Calculations on Mg3Nb2O8 (space group C2/m) (-2% uniaxial strain along [100]) with r2SCAN meta-GGA yield a volume per atom of 11.7 Å3/atom.

With HSE06 hybrid DFT, we obtain for Pb4CdTe5 (space group C2/m) (at 3 GPa) an a-axis length of 14.75 Å, a b-axis length of 4.458 Å, a lattice parameter c of 10.89 Å, a density of 8.391 g/cm³, an average distance from each atom to its closest neighbor of 3.100 Å and a shortest Cd–X distance (X in the first shell) of 3.018 Å.

Calculations on FeCoNi2B4 (space group Pm) with WC yield a DOS within ~0.2 eV of EF of 0.424 states/eV per atom.

Calculations on HfZrMn4 (space group F-43m) (spins up-up-down-down) with GGA-PBEsol yield a volume per atom of 13.6 Å3/atom.

With DFT-LDA, we obtain for Mo2Cu3 (space group P4/nmm) (on the lattice of Ta2Cu3) a calculated band gap of 0.00 eV.

Calculations on CaIn2Te4 (space group I422) with AM05 yield a volume per atom of 33.5 Å3/atom.

With DFT-LDA, we obtain for cubic perovskite LaTiO3 a DOS within ~0.2 eV of EF of 0.396 states/eV per atom.

With r2SCAN+rVV10, we obtain for Li2MoTe4 (space group I-42m) (remark: doubtful: the gap is so narrow that the bands may be inverted) a directionally averaged hole effective mass (harmonic mean) of 0.698 m₀.

Calculations on Y2FeC (space group Immm) (+1% biaxial strain in the (001) plane) with r2SCAN meta-GGA yield a DOS within ~0.2 eV of EF of 0.477 states/eV per atom, a ⟨vF⟩ of 3.322 10⁵ m/s, a spin polarisation in the vicinity of the Fermi level of -10.90 % and a largest atomic spin magnetic moment of 1.883 μB.

Calculations on Ta6FeBi2 (space group P-62m) with r2SCAN meta-GGA yield a softest optical mode frequency at q = 0 (negative if unstable) of -26.54 cm^-1.

With HSE06 hybrid DFT, we obtain for Mg2GeS4 (space group Fd-3m) a calculated minimum direct energy gap of 1.324 eV and a directionally averaged hole effective mass (harmonic mean) of 0.436 m₀.

With GGA-PBEsol, we obtain for In2Al3PAs4 (space group Imm2) a volume per atom of 24.3 Å3/atom.

Calculations on Sn3Pb2Si3 (space group P3m1) (at 1 GPa) with HSE06 hybrid DFT yield a volume per atom of 29.7 Å3/atom.

With HSE06 hybrid DFT, we obtain for RaO (space group P63mc) a calculated minimum direct energy gap of 2.833 eV, a G_Hill of 7.09 GPa, a Young's modulus (Voigt–Reuss–Hill average) of 19.93 GPa, a total energy with respect to the NaCl-type structure of 19.58 meV per atom, a Poisson's ratio (Hill) of 0.406 and a longitudinal sound speed in the polycrystalline material of 2.513 km/s.

With r2SCAN meta-GGA, we obtain for Fe3Mn2Pt4Au3 (space group P2/m) (on the lattice of Fe3Mn2Pt4Ni3) a DOS within ~0.4 eV of EF of 0.612 states/eV per atom, a spin polarisation in the vicinity of the Fermi level of -26.49 % and a largest atomic spin magnetic moment of 3.648 μB.

With PET-OMat-S (machine-learned potential), we obtain for SiGe7P16 (space group R-3) a K0 of 64 GPa.

Measurements on unstrained ZnO (P63mc) find a volume of 11.90 Å³/atom (298 K, diffraction). With r2SCAN meta-GGA, we obtain for ZnO (space group P3m1) (+2.4% biaxial strain in the (0001) plane) a volume per atom of 12.2 Å3/atom.

Calculations on Fe5Co6In (space group Immm) with r2SCAN meta-GGA yield a formation energy from the elements of -0.15 eV/atom.

Calculations on PbSn4HgSe6 (space group P2/m) with optB88-vdW yield a formation energy from the elements of -0.51 eV/atom.

Calculations on Zr2Nb2B3 (space group C2/m) with PET-OMat-S (machine-learned potential) yield a K0 of 155 GPa.

With DFT-LDA, we obtain for Pd3In2 (space group P-3m1) (remark: doubtful: it includes the strain energy of another functional's geometry) a formation energy from the elements of -0.37 eV/atom.

In the lab, ZnS (P63mc) shows a volume of 19.81 Å³/atom (4-layer polytype, diffraction). With PET-OMat-S+D3(BJ) (machine-learned potential), we obtain for 4H-ZnS a volume per atom of 19.5 Å3/atom.

Calculations on La5ScP6 (space group C2/m) with HSE06 hybrid DFT (remark: doubtful: it includes the strain energy of another functional's geometry) yield a formation energy from the elements of -1.72 eV/atom.

Calculations on CaMnO3 (space group Cmcm) with LDA+U yield a net spin moment of 0.60 μB per atom.